Compound & Space group & Functional & Remark & top zone-centre optical mode [cm⁻¹] & experimental value \\
\hline
zinc-blende Si₀.₅Ge₀.₅ & - & Tersoff (force field) & without LO-TO splitting & 447 & Si0.5Ge0.5 (diamond-type random alloy, Fd-3m): highest zone-centre phonon 490 cm⁻¹ (film, 300 K, Raman scattering) \\
NbTiSr₂O₆ & No. 123 & DFT (PBE) & without LO-TO splitting & 632 & - \\